Simulation summary

According to DFT (r2SCAN), ordered Si0.5Sn0.5 (space group P63mc, hexagonal) ((0001)-plane biaxial strain: +0.75%) has a calculated bandgap energy of 0.32 eV.
At the GW (G0W0 from PBEsol) level, half-Heusler TiPtGe (space group F-43m) (at 12 GPa) shows a calculated min. direct gap of 2.413 eV.
At the DFT (PBEsol) level, BeZnS2 (space group P-4m2, tetragonal) (-1.2% axial strain in the [100] direction) shows a lowest Γ-point phonon frequency excluding acoustic modes (imaginary reported as negative) of 142.1 1/cm, an isotropic average of the lattice thermal conductivity tensor at 300 K of 30.55 W m⁻¹ K⁻¹, a κ_lat ⊥ c at 300 K of 33.96 W m⁻¹ K⁻¹, a lattice thermal conductivity parallel to c (300 K) of 23.74 W m⁻¹ K⁻¹ and an isotropic average of the lattice thermal conductivity tensor at 300 K in the absence of isotopic disorder of 34.08 W m⁻¹ K⁻¹.
According to DFT (PBEsol), rock-salt CaS (space group Fm-3m) (-1.2% uniaxial strain along [001]) has a density of 2.706 g/cm³, an average nearest-neighbor distance ⟨d_NN⟩ of 2.782 Å, a shortest Ca–X distance (X in the first shell) of 2.782 Å, a first-shell Ca bond distance (max.) of 2.821 Å and an average Poisson strain of 0.174 %. When unstrained CaS (oldhamite, Fm-3m) is measured, the density is 2.58 g/cm³ (specific gravity).
According to PBE+D3, ordered Mg0.5Cd0.5Te (space group P-4m2, tetragonal) has an orientationally averaged effective hole mass (harmonic average) of 0.296 m₀.
According to GW (G0W0 from PBE), B3 BeSe has a calculated bandgap energy of 3.65 eV. Experiment gives it a band gap of 4.2 eV.
According to hybrid DFT (HSE06), hexagonal-diamond Ge (space group P63/mmc) (at 3 GPa) has a calculated min. direct gap of 0.409 eV.
At the EAM (force field) level, TiAgAl (space group I4mm, tetragonal) (remark: doubtful: it relaxed to a cell whose proportions differ from the given one's by over 8%) shows a Hill-averaged shear modulus G_H of 22.98 GPa, an E_VRH of 63.21 GPa, a single-crystal elastic constant C11 of 145.9 GPa, a single-crystal elastic constant C12 of 55.35 GPa, a single-crystal elastic constant C13 of 72.39 GPa and a single-crystal elastic constant C33 of 88.53 GPa.
At the DFT (r2SCAN) level, Pd (space group Fm-3m) (+1.5% biaxial strain in the (001) plane) shows a ρλ figure of merit for basal-plane transport of 4.354 10⁻¹⁶ Ω m², a bulk resistivity × MFP, c direction of 4.468 10⁻¹⁶ Ω m², an elastic strain energy of 1.596 meV per atom and a direction-averaged in-plane stress σ_ip (positive for tension) of 0.989 GPa.
According to PBE+D3(BJ), Na2LiF3 (space group Immm) (remark: doubtful: the cell and its end members may not have kept one structure) has an excess enthalpy over a mechanical mixture of Fm-3m LiF and Fm-3m NaF of 42.01 meV per atom.
At the PET-OMAD-S (machine-learned potential) level, HfNb3B8 (space group P6/mmm, hexagonal) shows a single-crystal elastic constant C44 of 229.7 GPa, a max. Γ phonon freq. (computed cell) of 772.2 1/cm, an excess enthalpy over a mechanical mixture of P6/mmm HfB2 and P6/mmm NbB2 of -9.332 meV per atom, a Poisson's ratio (Hill) of 0.199, a speed of sound (longitudinal, polycrystalline) of 7.931 km/s and an isotropic aggregate V_S of 4.863 km/s.
At the DFT (PBEsol) level, α′-Ag3In (space group Pm-3m, cubic) (under 2.5 GPa) (remark: without LO-TO splitting) shows a top zone-centre optical mode of 167 1/cm.
At the DFT (PBEsol) level, ordered AgAl0.5Ga0.5Te2 (space group I-4, tetragonal) shows a speed of sound (longitudinal, polycrystalline) of 3.582 km/s, an isotropic aggregate V_S of 1.766 km/s and a Debye temperature (elastic) of 190.2 K.
According to DFT (PBE), cubic antiperovskite MgCNi3 ((001)-plane biaxial strain: -1%) has an electronic density of states near the Fermi level (within about 0.2 eV) of 0.872 states/eV per atom, an elastic strain energy of 2.506 meV per atom and a direction-averaged in-plane stress σ_ip (positive for tension) of -3.683 GPa.
According to DFT (PBEsol), rock-salt CdTe has an electronic density of states near the Fermi level (within about 0.2 eV) of 0.435 states/eV per atom, a ⟨v_F⟩ of 5.902 10⁵ m/s, a Hill-averaged shear modulus G_H of 22.07 GPa, an E_VRH of 58.60 GPa, an energy difference ΔE with respect to the zincblende phase of 122.4 meV per atom and a Poisson's ratio (Hill) of 0.328. Experimentally, CdTe (F-43m) has a shear modulus of 14 GPa (polycrystal, 298 K), a Young's modulus of 36.5 GPa (polycrystal, 298 K, hot-pressed Irtran) and a Poisson's ratio of 0.4.
At the HSE03 level, TiPdGe (space group F-43m) shows a calculated min. direct gap of 1.883 eV.
According to HSE06@PBE, SrMg2Sb2 (space group P-3m1, trigonal) ((0001)-plane biaxial strain: +2%) has a calculated min. direct gap of 1.756 eV.
According to DFT (PBE), Zr2HfCN2 (space group P-3m1) (remark: doubtful: it includes the strain energy of another functional's geometry) has a formation energy per atom of -1.52 eV per atom.
At the DFT (r2SCAN) level, YRu2Si2 (space group I4/mmm, tetragonal) (at the lattice parameters of LaRu2Si2) shows a bulk resistivity × MFP, c direction of 11.13 10⁻¹⁶ Ω m².
According to SevenNet-0 (machine-learned potential), HfMoN2 (space group P-6m2) has a volume per atom of 10.7 Å³/atom.
According to rev-vdW-DF2, graphite (C) (space group P63/mmc) (-1.2% biaxial strain in the (0001) plane) has a volume per atom of 8.5 Å³/atom. Measurements on unstrained C (P63/mmc) find a volume of 8.82 Å³/atom (diffraction).
At the PET-MAD-S 1.6 (machine-learned potential) level, rhombohedral Al4C3 (space group R-3m) (+2.4% uniaxial strain along [0001]) shows an elastic strain energy of 6.777 meV per atom and a σ (uniaxial, tension positive) of 7.653 GPa.
At the DFT (PBEsol) level, In2AlAs2Sb (space group I-4m2, tetragonal) shows a volume per atom of 28.2 Å³/atom.
According to DFT (PBEsol), Al ((110)-plane biaxial strain: -1%) (remark: doubtful: the k-mesh, or the interpolation on it, may be too coarse) has a volume per atom of 16.1 Å³/atom. In the lab, unstrained Al (Fm-3m) shows a volume of 16.60 Å³/atom (diffraction).